How well do first-principles methods describe Eu2Cu(SO4)2(TeO3)2 (P-1)?

### Volume
| source | value | notes |
|---|---|---|
| expt. | 13.73 Å³/atom | 298 K, diffraction |
| DFT (r2SCAN) | 13.76 Å³/atom | calculated |
| r2SCAN+U | 13.8 Å³/atom | calculated |